Computed values

## GaB₃N₂As₂ in #25, 6 GPa
PBEsol results
calculated smallest direct gap: 0.683 eV

## SnSi₂Ge₃ in #44, uniaxial strain ∥ [010]: -1%
HSE06@PBE results
calculated smallest direct gap: 1.113 eV

## cubic SrTiO3 in Pm-3m
LDA results
calculated smallest direct gap: 2.136 eV
observed: smallest direct gap = 3.75 eV (cubic perovskite)

## Cd5HgSe6 in Cm, +2.4% uniaxial strain along [100], other dimensions held
PBEsol results
calculated smallest direct gap: 0.163 eV

## HfZr₂SiO₈ in #8, lattice parameters set to HfZr₂TiO₈ values
r2SCAN results
calculated smallest direct gap: 3.945 eV

## ordered AlAs₀.₅Sb₀.₅ in #156, uniaxial strain ∥ [0001]: -1%
PBE+D3(BJ) results
calculated smallest direct gap: 0.363 eV

## InGa₆AlN₈ in #111
HSE06@PBE results
calculated smallest direct gap: 2.555 eV

## Ga2AlP2As in P3m1
MS2 results
calculated smallest direct gap: 1.805 eV

## Cd₃SSe₂ in #71
HSE06 results
calculated smallest direct gap: 0.439 eV

## wurtzite BN, -3% axial strain along [112̄0] at fixed cross-section
GW (G₀W₀@PBE) results
calculated smallest direct gap: 10.18 eV
observed: BN (hexagonal layered, P63/mmc): smallest direct gap = 6.36 eV (film, 300 K, photocurrent excitation spectroscopy)

## ordered Zr₀.₅Hf₀.₅O₂ in #115
PBE results
calculated smallest direct gap: 4.427 eV

## CaPbZr₂O₆ in #123
PBE results
calculated smallest direct gap: 2.965 eV

## YIn₂N₃ in #15
r2SCAN results
calculated smallest direct gap: 1.482 eV

## antiperovskite Ca₃NBi in #221
HSEsol results
calculated smallest direct gap: 1.020 eV

## WSSe in #160, biaxially strained by +1.5% in the (0001) plane
WC results
calculated smallest direct gap: 1.613 eV
observed: WSSe (alloy, P63/mmc): optical gap = 1.77 eV (1 layer, micro-photoluminescence peak)

## rock-salt BaSe, biaxially strained by +0.8% in the (001) plane
PBE results
calculated smallest direct gap: 2.205 eV
observed: unstrained BaSe (NaCl type, Fm-3m): smallest direct gap = 3.66 eV (single crystal, 2 K, direct gap at X point)

## 3R-MoSSe in #160, uniaxial strain ∥ [112̄0]: -2%
LDA (VWN) results
calculated smallest direct gap: 1.739 eV

## Ba₂F₂ClI in #99, uniaxial strain ∥ [110]: -0.5%
PBEsol results
calculated smallest direct gap: 4.311 eV

## ordered Ge₁.₅Si₁.₅N₄ in #6, 6 GPa
PBE0 results
calculated smallest direct gap: 5.926 eV

## ceria (CeO2) in Fm-3m, +3% uniaxial strain along [111]
HSE06 results
calculated smallest direct gap: 3.565 eV
observed: unstrained CeO2 (cubic fluorite, Fm-3m): smallest direct gap = 3.27 eV (powder, UV-vis absorption)

## CaB2PtO6 in R-3, +1.5% biaxial strain in the (10-10) plane
PW91 results
calculated smallest direct gap: 2.256 eV

## HgZnS2 in P2
LDA results
calculated smallest direct gap: 0.519 eV

## rutile SnO2 in P42/mnm
GW (G₀W₀@PBE) results
calculated smallest direct gap: 2.476 eV
observed: band gap = 3.6 eV (n-type)

## rock-salt YN
HSE06 results
calculated smallest direct gap: 1.584 eV
observed: smallest direct gap = 1.45 eV (powder, optical absorption edge)